Task: estimate the DFT-HSE06 result for LuO₄Tm (space group P1̄) (remark: 4f levels left out).
Answer: computed band gap 5.4 eV

Q: What does DFT-HSE06 give for Hf₃O₈Pb₂ (space group C2/m)?
A: The computed band gap is 4.5 eV.

Task: estimate the DFT-r2SCAN result for pyrochlore O₇Pb₂Rh₂.
Answer: computed band gap 0.6 eV

Task: estimate the DFT-HSE06 result for Al₂BaO₄ (space group P2₁2₁2₁).
Answer: computed band gap 5.7 eV
In the lab, Al2BaO4 (P63) shows an optical gap of 6.5 eV (roughly, at 10 K, by ultraviolet excitation spectroscopy, on a powder).

Task: estimate the DFT-HSE06 result for Bi₂F₄O (space group Cmcm).
Answer: computed band gap 3.7 eV

Q: What does HSEsol give for Mg24In2Te13Se13 (space group R3)?
A: The computed band gap is 1.5 eV.

Task: estimate the DFT-HSE06 result for Ca₂Lu₂O₅ (space group R3̄m).
Answer: computed band gap 4.8 eV

Task: estimate the DFT-HSE06 result for Ir₂N (space group P6₃/mmc).
Answer: computed band gap 0.0 eV

Task: estimate the DFT-HSE06 result for Sr3Ru3O13 (space group P-1).
Answer: computed band gap 0.0 eV

Q: What does G0W0 with spin-orbit coupling give for SrSnF6 (space group R-3)?
A: The computed band gap is 9.9 eV.

Task: estimate the DD-r2SCANH with spin-orbit coupling result for Li₁₀Lu₁₀O₁₉ (space group C2).
Answer: computed band gap 3.7 eV

Task: estimate the r2SCAN+rVV10 result for GeHg₁₀S₈TcTe₄ (space group P1).
Answer: computed band gap 0.2 eV

Q: What does DFT-HSE06 give for K₂O₈RbTa (space group I4̄2m)?
A: The computed band gap is 5.5 eV.

Q: What does DFT-HSE06 give for Ba₁₁Bi₈O₃₆PbTe₄ (space group P1)?
A: The computed band gap is 3.2 eV.

Task: estimate the G0W0 with spin-orbit coupling result for K6Li5TlBa5Zn6GeF36 (space group Cm).
Answer: computed band gap 6.9 eV

Task: estimate the DFT-HSE06 result for Mn₂O₆Sn (space group P3̄1m).
Answer: computed band gap 3.1 eV

Task: estimate the DFT-HSE06 result for Bi₃GaO₆ (space group Cmc2₁).
Answer: computed band gap 3.7 eV

Q: What does DFT-HSE06 give for AgNb₂Se₄ (space group Pnnm)?
A: The computed band gap is 0.0 eV.

Q: What does DFT-HSE06 give for OsSTe (space group P2₁3)?
A: The computed band gap is 0.9 eV.

Task: estimate the DFT-HSE06 result for Hf₄O₁₅Pb₅Zr (space group R3c).
Answer: computed band gap 4.1 eV

Task: estimate the DFT-HSE06 result for BiCaMoNaO₆ (space group P2₁).
Answer: computed band gap 4.0 eV

Q: What does DFT-r2SCAN give for Ba₂S₄Sn (space group P2₁/c)?
A: The computed band gap is 2.5 eV.

Q: What does DFT-r2SCAN give for Ni₂SiZn₃ (space group Fd3̄m)?
A: The computed band gap is 0.0 eV.

Q: What does DFT-HSE06 give for LaLuO₃ (space group Pnma)?
A: The computed band gap is 6.4 eV.
In experiments on it, the optical gap is 5.6 eV (perovskite).

Task: estimate the DFT-HSE06 result for Al₂S₅SiTe₂Tl₄ (space group P1̄).
Answer: computed band gap 1.2 eV

Q: What does DD-r2SCANH with spin-orbit coupling give for Ba7Sr6Hg(O2)14 (space group P-1)?
A: The computed band gap is 4.7 eV.

Task: estimate the DFT-r2SCAN result for AgZr6C3S6 (space group P-31m).
Answer: computed band gap 0.0 eV

Task: estimate the DFT-HSE06 result for La₂O₇Te₂ (space group Fd3̄m).
Answer: computed band gap 2.4 eV

Q: What does r2SCAN+rVV10 give for I-Cu₂MoS₄?
A: The computed band gap is 1.2 eV.

Task: estimate the DFT-r2SCAN result for Au₃BaLa (space group Cmcm).
Answer: computed band gap 0.0 eV

Q: What does DFT-HSE06 give for F₇GaMg₂ (space group P4₂/mnm)?
A: The computed band gap is 8.5 eV.

Q: What does DFT-r2SCAN give for AsS₃Sc₃ (space group I4₁32)?
A: The computed band gap is 0.4 eV.